formula, space group, case, method, remark, result, measured
germanium, -, "(1 1 1) slab, 6.7 Å film, hydrogen-capped", r2SCAN, -, ionization energy 4.81 eV, -
Ni2GeSi, Pmn21, "(1 0 0) slab, 6.7 Å film", PET-OMat-S (machine-learned potential), -, surface energy 1.53 J/m2, -
AgCuAl4, Cmme, -, PBEsol, -, density of states within about 0.4 eV of the Fermi level 0.336 states/eV per atom, -
hexagonal YPdAl, -, -, revPBE, -, density of states within about 0.4 eV of the Fermi level 0.680 states/eV per atom, -
Cs2TeSe2, Cmc21, -, MACE-MPA-0 (machine-learned potential), -, energy of formation -0.87 eV/atom, -
HfZrTi2O8, Imm2, -, PBE, -, density 5.794 g/cm³; mean distance to the nearest neighbour 1.983 Å; lattice constant a 6.737 Å; lattice constant b 6.752 Å; lattice constant c 6.218 Å; mean distance from Zr to its 6 nearest neighbours 2.100 Å, -
LiFe2ZnAs2, Pmma, -, PET-OMat-S (machine-learned potential), -, volume 14.4 Å³/atom, -
rock-salt lutetium monobismuthide, Fm-3m, "(0 0 1) slab, 9.2 Å film", WC, doubtful: it includes the strain energy of another functional's geometry, surface energy 0.66 J/m2, -
LaPd2Ge2, I4/mmm, "neutral La_{Pd} defect, 25-atom cell, from the pure elements", SevenNet-l3i5 (machine-learned potential), -, defect formation energy 1.60 eV, -
diaspore (HAlO2), -, -, PBEsol, -, volume 7.3 Å³/atom, volume 7.38 Å³/atom (diffraction)
YScN2, -, "(110)-oriented film, about 10 Å thick ({100} on the underlying cubic axes)", revTPSS, -, ionization energy 3.10 eV, -
NbCrAlC, P-6m2, "(11-20) slab, 6.0 Å film", r2SCAN, -, calculated band gap 0.00 eV, -